MACE-MPA-0 (machine-learned potential) run on ScInN2 [C2/m] finished: formation energy = -0.8 eV per atom
PBE run on HfNbV2O8 [P2, #3], spin-polarized, FM finished: formation energy = -2.7 eV per atom
PBEsol run on Al3P2As [Cc, #9] finished: formation energy = -0.5 eV per atom
PBE run on HfMo2N3 [P-6m2] finished: formation energy = -0.9 eV per atom
optB88-vdW run on TiMoC [P3m1, #156] finished: formation energy = -0.5 eV per atom
PBEsol run on HfO2 [C2/m] (remark: doubtful: it includes the strain energy of another functional's geometry) finished: formation energy = -3.5 eV per atom [experimental value: HfO2 (phase not stated): formation enthalpy -1140 kJ/mol (293 K)]
r²SCAN run on Ni6BSi2 [P-62m, #189] finished: formation energy = -0.5 eV per atom
PBEsol run on CsKPb2I6 [P4/mmm, #123] finished: formation energy = -1.1 eV per atom
PBEsol run on BaS (barium sulfide) [P6_3/mmc, #194], atoms initially in the NiAs-type arrangement finished: formation energy = -2.0 eV per atom [experimental value: BaS (Fm-3m): formation enthalpy -459 kJ/mol, or -2.38 eV/atom (298 K, thermochemical tables)]
PBE run on BaSrIrO4 [I4mm, #107] finished: formation energy = -1.9 eV per atom
PBE run on V2FeB2 [Pmc21] finished: formation energy = -0.7 eV per atom
PBE run on Cu2AlSb [Pmn2_1, #31] finished: formation energy = 0.0 eV per atom
PBEsol run on BaSrNI [R3m] finished: formation energy = -1.2 eV per atom
r²SCAN run on InGa2PBi2 [I-4m2, #119] (remark: doubtful: it includes the strain energy of another functional's geometry) finished: formation energy = -0.1 eV per atom
MACE-MPA-0 (machine-learned potential) run on SnHfS4 [Cmmm] finished: formation energy = -0.8 eV per atom
SevenNet-0 (machine-learned potential) run on Zr2NTe [P4/mmm, #123] finished: formation energy = -0.3 eV per atom